Computed values

PET-OMat-S (machine-learned potential) run on zinc-blende indium(III) arsenide, -2% equibiaxial strain in (001) finished: V/N = 29 Å³ per atom; vs experimental value: unstrained InAs (F-43m): volume = 27.79 Å³/atom (diffraction)
PET-MAD-S 1.6+D3(BJ) (machine-learned potential) run on rhombohedral BiSbSTe2 in R3m, No. 160 finished: Voigt–Reuss–Hill shear modulus = 17.88 GPa, E_VRH = 44.44 GPa, elastic stiffness constant C11 = 75.41 GPa, elastic stiffness constant C12 = 21.06 GPa, elastic stiffness constant C13 = 17.84 GPa, elastic stiffness constant C33 = 27.34 GPa
DFT-r2SCAN run on cubic Ba2BiTaO6 in Fm-3m, No. 225, under uniaxial strain of +3% in the [111] direction finished: V/N = 16 Å³ per atom
PET-OMat-S (machine-learned potential) run on trigonal NiCuAl3 in P3m1, No. 156 finished: E_f = -0.4 eV per atom